Cs4PbO4 (P21/c): calculated and measured properties

### Volume
| source | value | notes |
|---|---|---|
| r2SCAN+rVV10 | 25.88 Å³/atom | calculated |
| experiment | 26.64 Å³/atom | diffraction |